compound  space group  case  theory  result  observed
orthorhombic Cs2Hg3S4  Ibam  -  DFT (PBE)  volume 31.4 Å³ per atom  volume = 29.19 Å³/atom (293 K, diffraction)
PbCuF8  C2/m  -  hybrid DFT (HSE06)  calculated least direct gap 2.15 eV  -
orthorhombic CsF6FePd  Imma  -  DFT (r2SCAN)  energy of formation -2.37 eV per atom  -
ZrMnB4  Pbam  -  DFT (r2SCAN)  density 5.86 g/cm³; energy above competing phases -2 meV/atom; cohesive energy 6.30 eV/atom; states at Fermi level 0.25 per eV per atom  -
monoclinic Br2CsF  Cm  -  r2SCAN+rVV10  density 3.72 g/cm³; cohesive energy 2.64 eV/atom  -
orthorhombic AlOCl (aluminum oxychloride)  Pmmn  -  vdW-DF-cx  energy of formation -2.52 eV per atom  formation enthalpy = -794.8 kJ/mol (powder, 298 K, solution calorimetry)
orthorhombic LaOS2V  Pnma  element: V  PBEsol+U+V  mean U by linear response 5.79 eV; mean V to the ligands by linear response 0.54 eV; d share of the valence-band top by PBEsol+U+V 1 %  -
NaAlO2  Fd-3m  -  DFT (r2SCAN)  calculated least direct gap 5.57 eV  -
monoclinic Ge4Pt3Rh5  Pm  -  DFT (r2SCAN)  energy of formation -0.44 eV per atom  -
orthorhombic BiMn2O5  Pbam  -  r2SCAN+U  largest atomic moment 3.32 μB  -
tetragonal CrMnSn4  P4/nbm  -  DFT (r2SCAN)  volume 21.4 Å³ per atom  -
tetragonal TiTlZr2  P4/mmm  -  DFT (r2SCAN)  energy of formation -0.11 eV per atom  -
triclinic Ca3Li4N6Si2  P-1  -  DD-RSH-CAM  calculated band gap 4.86 eV  -
orthorhombic Co3H  Immm  -  DFT (r2SCAN)  volume 8.5 Å³ per atom  -
allabogdanite (diiron phosphide)  -  -  r2SCAN with spin-orbit coupling in second variation  orbital moment of the most magnetic atom in r2SCAN 0.050 μB  -
orthorhombic BeGe2Ni2  Pnma  -  DFT (r2SCAN)  bulk modulus 155 GPa  -
cubic LiZnN (lithium zinc nitride)  F-43m  -  HSE06, on r2SCAN+rVV10's cells  change in the HSE06 band gap for 1% of stretch in the plane -128 meV  -
RbV2HTe2  P4/mmm  -  r2SCAN+rVV10  density 5.29 g/cm³; cohesive energy 3.76 eV/atom  -
monoclinic Ag2C6CuN6Na3  C2/m  -  DFT (r2SCAN)  volume 16.9 Å³ per atom  -
CsMgH3  Pmmn  -  DFT (r2SCAN)  volume 17.3 Å³ per atom  -
HfTiMn4Rh6  C2/m  -  DFT (r2SCAN)  volume 14.7 Å³ per atom  -
orthorhombic AgBiCs2  Cmme  -  hybrid DFT (HSE06)  calculated least direct gap 1.41 eV  -
rhombohedral BN2V  R3m  -  DFT (r2SCAN)  net moment 0.00 μB per atom  -
LaRu2As2  I4/mmm  -  BEEF-vdW  volume 19.4 Å³ per atom  -